Experimentally, CuInTe2 (I-42d) has a volume of 29.33 Å³/atom (diffraction). Within HSE, chalcopyrite CuInTe$_2$ is found to have a volume of 30.6 A^3/atom.
Within r²SCAN, Ti$_8$Mo$_2$Os (C2/m) is found to have a volume of 16.2 A^3/atom.
CuIn$_3$Al$_8$Sb$_{12}$ (P1) was studied in r²SCAN+rVV10, where its volume equals 30.0 A^3/atom.
Within r²SCAN+rVV10, Ga$_{11}$RuSe$_{30}$ (P1) is found to have a volume of 24.9 A^3/atom.